| Formula | Symmetry | System | Theory | Remark | Result | experimental value |
|---|---|---|---|---|---|---|
| Cs2CoMnF6 | I4/mmm, no. 139 | - | r2SCAN+rVV10 | - | volume 15 Å³ per atom | - |
| VMo2S4 | P-1, no. 2 | - | DFT-r2SCAN | - | volume 17 Å³ per atom | VMo2S4 (C2/m): volume 16.03 Å³/atom (diffraction) |
| LiBeH3 | P213, no. 198 | - | the learned potential PET-MAD, at its own relaxed structure and not DFT's | - | volume, as a learned potential alone relaxes it 8.63 Å³ per atom; formation energy, as a learned potential alone relaxes it -0.130 eV per atom; energy above rivals, as a learned potential alone relaxes it 149 meV per atom | - |
| Hg2SO4 | P2/c, no. 13 | - | DFT-r2SCAN | - | volume 17 Å³ per atom | volume 16.61 Å³/atom (diffraction) |
| KInW2O8 | R-3, no. 148 | - | DFT-r2SCAN | - | volume 16 Å³ per atom | KInW2O8 (P-3c1): volume 17.56 Å³/atom (diffraction) |
| Ag2Se | P4/nmm, no. 129 | - | r2SCAN+D4 | - | volume 24 Å³ per atom | Ag2Se (P212121): volume 19.86 Å³/atom (290 K, diffraction) |
| LiMnFe2O4 | P-1 | start: HSE06 | G0W0 from HSE06 | - | band gap by G0W0 from HSE06 1.06 eV; least direct gap within one spin by G0W0 from HSE06 1.06 eV; splitting of the conduction edge between the spins by G0W0 from HSE06 1.71 eV; splitting of the valence edge between the spins by G0W0 from HSE06 2.06 eV | - |
| Cs2K3Zn5As5 | P-6m2 | - | DFT-HSE06 | - | theoretical least direct gap 1.17 eV | - |
| LiTbMgHg4 | R3m, no. 160 | - | DFT-r2SCAN | 4f levels left out | theoretical band gap 0.0 eV | - |
| BiAu3S3 | R3c | - | r2SCAN+rVV10 | - | density 9.47 g/cm³; energy above competing phases 17 meV/atom; cohesive energy 3.50 eV/atom | - |
| KAgPdF6 | P3m1, no. 156 | - | DFT-r2SCAN | - | volume 13 Å³ per atom | - |
| NiTiS3 | C2/m | - | DFT-r2SCAN | - | largest atomic moment 1.24 μB; magnetisation 0.00 T; size of the spin polarisation at Fermi level 0.0 % | - |
| Rb2Pb(SeO4)2 | R-3m, no. 166 | - | DFT-HSE06 | - | theoretical least direct gap 5.68 eV | - |
| TlAcSe2 | Fm-3m, no. 225 | - | r2SCAN+rVV10 | - | energy of formation -1.6 eV per atom | - |
| CoSeS | Pmn21, no. 31 | - | DFT-r2SCAN | - | density 5.92 g/cm³; energy above competing phases 22 meV/atom; cohesive energy 3.78 eV/atom; states at Fermi level 0.29 per eV per atom | - |
| Sr3SnTeS7 | P63 | - | r2SCANh | - | theoretical least direct gap 3.44 eV; theoretical band gap with spin-orbit coupling 3.38 eV; density 3.69 g/cm³; energy above competing phases 11 meV/atom | - |
| CsSrInTe3 | Cmcm, no. 63 | - | DFT-PBE | - | volume 44 Å³ per atom | - |
| N2S5O7 | P1, no. 1 | - | r2SCAN+D4 | - | energy of formation -0.6 eV per atom | - |
| LiBaRhF6 | F-43m, no. 216 | - | DFT-r2SCAN | - | volume 14 Å³ per atom | - |
| Li2AgSb | F-43m, no. 216 | - | DFT-r2SCAN | - | volume 18 Å³ per atom | volume 17.83 Å³/atom (diffraction) |
| SnVO(PO4) | P-1, no. 2 | - | DFT-r2SCAN | - | largest atomic moment 1.53 μB; magnetisation 0.23 T; lead of parallel spins over the best other order 1 meV per magnetic atom | - |
| CaCu3Si4O12 | Im-3, no. 204 | - | DFT-r2SCAN | - | shear modulus 186 GPa; Young's modulus 456 GPa | - |
| NaAl2F7 | Imma, no. 74 | - | DFT-r2SCAN | - | density 2.90 g/cm³; energy above competing phases 16 meV/atom; cohesive energy 5.14 eV/atom | - |
| ZnBe2O3 | Cmc21 | - | r2SCANh | - | energy of formation -2.5 eV per atom | - |
| Th2TeSe5 | Pm | - | r2SCAN+rVV10 | - | net moment 0.0 μB per atom | - |
| ErGa3 | Pm-3m, no. 221 | - | DFT-PBE | 4f levels left out | theoretical band gap 0.0 eV | - |
| K2SrSmH6 | P4/nmm, no. 129 | - | DFT-PBE | - | energy of formation -0.4 eV per atom | - |
| MgWO4 | Imm2 | - | DFT-PBE | - | density 2.46 g/cm³; energy above competing phases 38 meV/atom; cohesive energy 6.14 eV/atom | MgWO4 (P2/c): density 6.89 g/cm³ |
| CeNi2Al | P63/mmc, no. 194 | - | DFT-r2SCAN | - | density 7.07 g/cm³; cohesive energy 4.71 eV/atom; states at Fermi level 0.758 per eV per atom | - |
| LaPd5As3 | Cmcm, no. 63 | - | DFT-r2SCAN | - | net moment 0.0 μB per atom | - |
| K3NaBe2F8 | P-3m1, no. 164 | - | DFT-r2SCAN | - | net moment 0.0 μB per atom | - |
| Na2PdCl6 | Fm-3m, no. 225 | - | r2SCAN+rVV10 | - | energy of formation -1.3 eV per atom | - |